Simulation summary

Within PBEsol, Nb4InC2Se in P-6m2 is found to have a formation energy of -0.64 eV per atom.
Within PBEsol, ScPd2Ga in P4/mmm is found to have a bulk modulus of 141 GPa.
MgCu2SnTe3Se in Cm was studied in PBEsol (remark: without LO-TO splitting), where its highest zone-center phonon equals 277 cm⁻¹.
NiPt₂Cu in Pmmm was studied in SevenNet-0 (machine-learned potential), where its bulk modulus equals 199 GPa.
Within r2SCAN+D3(BJ), Nb3WS8 in R-3m is found to have a density of states within about 0.4 eV of the Fermi level of 0.500 states/eV per atom and a highest zone-centre vibration of the computed cell of 408.8 cm⁻¹.
Fr₆H₂BrCl₃ in Cm was studied in PBEsol, where its shear modulus (Hill average) equals 5.86 GPa, its Young's modulus (Hill average) equals 14.98 GPa, its highest zone-centre vibration of the computed cell equals 543.0 cm⁻¹, its energy of mixing from Fr3HCl2 and Fr3HBr2 in the P-3m1 structure equals 1.221 meV/atom, its Poisson's ratio (Hill average) equals 0.279 and its longitudinal speed of sound in a polycrystal equals 1.925 km/s.
Within r2SCAN, AgPt in P4/nmm (4 + 4 superlattice) is found to have a density of states within about 0.4 eV of the Fermi level of 0.759 states/eV per atom.
Within r2SCAN, Ca2Cu4Te3Se in Cm is found to have a calculated smallest direct gap of 1.035 eV.
ordered BeSn₀.₅Si₀.₅P₂ in I-4 (+3% biaxial strain parallel to (001)) was studied in optB86b-vdW, where its energy relative to the unstrained cell equals 14.69 meV/atom and its mean in-plane stress, positive in tension equals 4.145 GPa.
Within PBEsol, TaZr₃Ga₂ in Fmm2 is found to have a transverse speed of sound in a polycrystal of 2.947 km/s and an elastic Debye temperature of 367.0 K.
Within vdW-DF-cx, CaY₂TiO₆ in R3 (remark: doubtful: it includes the strain energy of another functional's geometry) is found to have a formation energy of -3.59 eV per atom.
Within PBEsol, ordered Zn₀.₂Hg₀.₈Se₀.₄Te₀.₆ in I-4m2 is found to have a bulk modulus of 47 GPa.
HfZrSnS₆ in R3 (at the lattice parameters of HfTiSnS₆) was studied in HSE06+D3(BJ), where its calculated smallest direct gap equals 1.955 eV.
ZrSn2S2Se4 in P3m1 (+2.4% uniaxial strain along [0001], other dimensions held) was studied in MACE-MPA-0+D3(BJ) (machine-learned potential), where its energy relative to the unstrained cell equals 1.312 meV/atom and its uniaxial stress, positive in tension equals 0.703 GPa.
Within r2SCAN, hexagonal LiIO₃ (-0.8% biaxial strain parallel to (0001)) is found to have a volume of 13.2 Å³ per atom. In the lab, unstrained LiIO3 (P63) shows a volume of 13.44 Å³/atom (diffraction).
MgBe₂SeS₂ in Cc (+2.4% uniaxial deformation along [001]) was studied in r2SCAN+D4, where its energy relative to the unstrained cell equals 3.272 meV/atom and its uniaxial stress, positive in tension equals 2.487 GPa.